First-principles data

[CHGNet 0.3.0 (machine-learned potential)] Ni2PF (space group R-3m): atomic volume = 11.0 Å³/atom
[SevenNet-l3i5 (machine-learned potential)] Mg5ZnO6 (space group C2/m), -1.5% biaxial strain parallel to (010): atomic volume = 9.5 Å³/atom
[PET-MAD-S 1.6 (machine-learned potential)] In2Ga3AlAs6 (space group Cm): atomic volume = 24.7 Å³/atom
[GGA-PBEsol] PbSi3Ge4 (space group P3m1), -1.5% biaxial strain parallel to (0001): atomic volume = 22.9 Å³/atom
[GGA-PBEsol] NiAs-type BiPt (space group P63/mmc): atomic volume = 23.0 Å³/atom; vs measured: volume = 22.13 Å³/atom (diffraction)
[GGA-PBE] wurtzite GaP (space group P63mc), -0.5% uniaxial strain along [11-20]: atomic volume = 21.0 Å³/atom; vs measured: unstrained GaP (F-43m): volume = 20.24 Å³/atom (diffraction)
[GGA-PBE] Li2MgPb (space group Fm-3m): atomic volume = 19.9 Å³/atom; vs measured: volume = 19.49 Å³/atom (diffraction)
[rev-vdW-DF2] SnSi2C3 (space group Imm2): atomic volume = 14.3 Å³/atom
[GGA-PBEsol] ZrS2 (space group P42/nmc): atomic volume = 20.0 Å³/atom
[GGA-PBE] GaAl2Sb2As (space group Imm2): atomic volume = 27.8 Å³/atom
[PET-OMat-S (machine-learned potential)] ordered W0.5Mo0.5Co3 (space group P-6m2): atomic volume = 11.5 Å³/atom
[CHGNet 0.3.0 (machine-learned potential)] Li8VO6 (space group R-3), +2.25% biaxial strain in the (0001) plane: atomic volume = 8.7 Å³/atom